Calculated properties

Within rev-vdW-DF2, NbS2 (niobium disulfide) in P-3m1 is found to have a volume per atom of 19.1 Å³/atom.
BaZnAsF in P4/nmm was studied in DFT (PBE), where its volume per atom equals 21.9 Å³/atom.
AgAl in R-3m (uniaxial strain ε = +2.4% along [0001]) was studied in SevenNet-0 (machine-learned potential), where its volume per atom equals 17.0 Å³/atom.
Within DFT (PBE), Zr4Fe6CoSi6 in Im-3m is found to have a volume per atom of 13.8 Å³/atom.
VPtNi in C2/c (-1.2% biaxial strain in the (001) plane) was studied in SevenNet-0 (machine-learned potential), where its volume per atom equals 12.8 Å³/atom.
Within DFT (PBEsol), Li4CoZnIn2 in R3m is found to have a volume per atom of 15.2 Å³/atom.
Ti2ZrMoC4 in C2/m (-1% biaxial strain in the (001) plane) was studied in DFT-LDA, where its volume per atom equals 10.3 Å³/atom.
TiO2 (titanium dioxide) in P3_221 (under biaxial strain of +1.6% in the (0001) plane) was studied in r2SCAN meta-GGA, where its volume per atom equals 19.9 Å³/atom. Measurements on unstrained TiO2 (P42/mnm) find a volume of 10.38 Å³/atom (diffraction).
Within MACE-MPA-0 (machine-learned potential), Fe2CoNiB4 in Pm (-1% biaxial strain in the (100) plane) is found to have a volume per atom of 7.7 Å³/atom.
ScAlN2 in R-3m (at 12 GPa) was studied in DFT (PBEsol), where its volume per atom equals 9.3 Å³/atom.
In3PSb2 in P3m1 was studied in PET-MAD-S 1.6 (machine-learned potential), where its volume per atom equals 31.7 Å³/atom.
ordered Mg0.5Cd0.5Cu2SiSe4 in Pm was studied in DFT (PBEsol), where its volume per atom equals 21.8 Å³/atom.
Within DFT-LDA, rock-salt germanium carbide (under biaxial strain of +3% in the (001) plane) is found to have a volume per atom of 10.6 Å³/atom.
Within DFT (PBE), ordered Zr0.5Ti0.5O2 in P-4m2 (at p = 2 GPa) is found to have a volume per atom of 10.7 Å³/atom.
Within DFT (PBEsol), GaAs (gallium arsenide) in P4/mmm is found to have a volume per atom of 19.2 Å³/atom. Measurements on GaAs (F-43m) find a volume of 22.59 Å³/atom (diffraction).
Within PBE+U, Gd12Fe2In3 in I4/mmm is found to have a volume per atom of 28.6 Å³/atom.
Zr2FeSe2S2 in Cm (under biaxial strain of +1% in the (001) plane) was studied in DFT (PBE), where its volume per atom equals 21.7 Å³/atom.
Ti3MoS8 in P-6m2 was studied in PBE+D3(BJ), where its volume per atom equals 18.0 Å³/atom.
Within DFT (PBEsol), ZrTa4C5 in R-3m (under biaxial strain of -3% in the (0001) plane) is found to have a volume per atom of 10.8 Å³/atom.
ordered Hf0.5Zr0.5Ge0.5Si0.5O4 in I-4 (under biaxial strain of +0.8% in the (001) plane) was studied in DFT (PBE), where its volume per atom equals 10.5 Å³/atom.
ordered Ge0.875Sn0.125 in P3m1 was studied in PET-OMat-S (machine-learned potential), where its volume per atom equals 25.5 Å³/atom.
Within PET-OMat-S (machine-learned potential), Hg2AsF in P-6m2 is found to have a volume per atom of 24.7 Å³/atom.
ordered Ba0.5Sr0.5Zr0.5Ti0.5O3 in Pmmm was studied in DFT (PBE), where its volume per atom equals 13.7 Å³/atom.
Within rSCAN, ordered Sn0.5Ge0.5 in Pmna (under biaxial strain of -0.5% in the (001) plane) is found to have a volume per atom of 28.7 Å³/atom.